Calculated properties

Within PET-OMat-S (machine-learned potential), Hf3TiN2 (Cc) is found to have a volume of 15 Å^3/atom.
Within PBE, W2Te (P-3m1, #164) is found to have a density of electronic states g(E) within roughly 0.2 eV on either side of the Fermi level of 0.853 states/eV per atom.
TaO2 (P63/mmc, #194) was studied in PBE+D3(BJ), where its E_form equals -2.3 eV/atom.
Within PBEsol, a 2D sheet of SnZrSe4 is found to have a vacuum work function of 5.8 eV.
Within PBEsol, Ru2IrNiSi8 (P2/m) is found to have an E_form of -0.4 eV/atom.
Hg2Mg2S3Se (R3m, #160) (using the Cd2Hg2S3Se cell parameters) was studied in PBE, where its me* equals 0.08 m0.
Within LDA, Al3AsSb2 (P3m1, #156) (+3% equibiaxial strain in (11-20)) (remark: without LO-TO splitting) is found to have a highest optical phonon frequency at Γ of 341 1/cm.
rhombohedral FeBiO3 (+2.25% (0001) biaxial strain, out-of-plane dimension fixed) was studied in TPSS, where its magnetization M equals 0.0 μ_B/atom. Experimentally, FeBiO3 (perovskite) has a saturation moment per atom of 0.01 μB (in a saturating field, 5 K, weak ferromagnetism of canted antiferromagnet, epitaxial film, SQUID magnetometry).
B2 CuPd (Pm-3m, #221) was studied in PBE, where its mean magnitude of the group velocity on the Fermi surface equals 3.781 10⁵ m/s.
Ti2LaNaO6 (I-42m, #121) (at 8 GPa) was studied in PBEsol (remark: doubtful), where its me* equals 0.67 m0.
Within PET-OMat-S (machine-learned potential), Fe3OsB4 (Pm, #6) (+1% equibiaxial strain in (001)) is found to have a ΔE vs. the undeformed cell of 1.802 meV per atom and a direction-averaged in-plane stress σip (positive for tension) of 3.356 GPa.
Within HSE06+D3(BJ), wurtzite AlN (P63mc, #186) is found to have a calculated energy band gap of 5.5 eV. Measurements on it find a band gap of 6.2 eV (2H, 300 K).
Na2O (Pn-3m, #224) (using the Ag2O cell parameters) was studied in PBE, where its calculated energy band gap equals 0.8 eV.
Pd2Co5Ni (P3m1, #156) (+1.5% equibiaxial strain in (0001)) was studied in EAM (force field), where its ΔE vs. the undeformed cell equals 4.975 meV per atom and its direction-averaged in-plane stress σip (positive for tension) equals 4.212 GPa.
KO3Br (R3m) (-1% biaxial strain in the (0001) plane) was studied in PBE, where its hole effective mass mh* harmonically averaged over directions equals 1.737 m0, its ΔE vs. the undeformed cell equals 0.626 meV per atom and its direction-averaged in-plane stress σip (positive for tension) equals -0.399 GPa.
Au2Ba3O6 (I4/mmm, #139) was studied in r2SCAN, where its density of electronic states g(E) within roughly 0.4 eV on either side of the Fermi level equals 0.406 states/eV per atom.
Within MACE-MPA-0 (machine-learned potential), AlZr (P4/mmm, #123) (+1.6% strain applied along the [001] axis) is found to have a volume of 19 Å^3/atom.
Within PW91, NbHfN2 (Ama2, #40) (remark: doubtful: it includes the strain energy of another functional's geometry) is found to have an E_form of -1.4 eV/atom.
Mn6GaSn (P-6m2) (-1.6% uniaxial strain along [0001]) was studied in PBEsol, where its unit cell dimension a equals 5.252 Å, its length of lattice vector c equals 4.101 Å, its theoretical density equals 8.782 g/cm3, its mean nearest-neighbour distance equals 2.459 Å, its shortest Ga–X distance (X in the first shell) equals 2.580 Å and its maximum distance from Ga to its first-shell neighbors equals 2.631 Å.
CeO (R3m, #160) (at 9 GPa) was studied in PBEsol (remark: not the ground state), where its magnetization M equals 0.0 μ_B/atom.
Within PBEsol, CrMg2SeO8 (Amm2, #38) (using the Mg2CrWO8 cell parameters) is found to have a calculated energy band gap of 2.6 eV.
Within PET-MAD-S 1.6 (machine-learned potential), GaAlP2 (R3m) is found to have a modulus of rigidity (Hill average) of 48.37 GPa, an E_Hill of 120.7 GPa, an elastic stiffness coefficient c11 of 153.6 GPa, an elastic stiffness coefficient c12 of 47.21 GPa, an elastic stiffness coefficient c13 of 37.57 GPa and an elastic stiffness coefficient c33 of 164.7 GPa.
TaBiSr2O6 (Pmm2, #25) was studied in r2SCAN, where its me* equals 2.56 m0.
Within CHGNet 0.3.0+D3(BJ) (machine-learned potential), CrF2 (P21/c, #14) is found to have a volume of 13 Å^3/atom. Experimentally, it has a volume of 12.96 Å³/atom (diffraction).